Computed values

Sc₂TeSe₂ in Immm, temperature: 300 | hybrid DFT (HSE06) | phonon thermal conductivity along c at room temperature from Boltzmann transport calculations with the HSE06 hybrid functional 3.94 W/(m K)
chalcopyrite ZnGeAs₂, temperature: 300 | hybrid DFT (HSE06) | phonon thermal conductivity along c at room temperature from Boltzmann transport calculations with the HSE06 hybrid functional 20.01 W/(m K); vs lab value: thermal conductivity 11 W/(m K) (300 K)
Lu₄Ti₃O₁₂ in P1, temperature: 300 | hybrid DFT (HSE06) | phonon thermal conductivity along c at room temperature from Boltzmann transport calculations with the HSE06 hybrid functional 3.92 W/(m K)
BC₂N in R3m, temperature: 300, grain: 20 | hybrid DFT (HSE06) | phonon thermal conductivity along c at room temperature from Boltzmann transport calculations with the HSE06 hybrid functional 1037.01 W/(m K)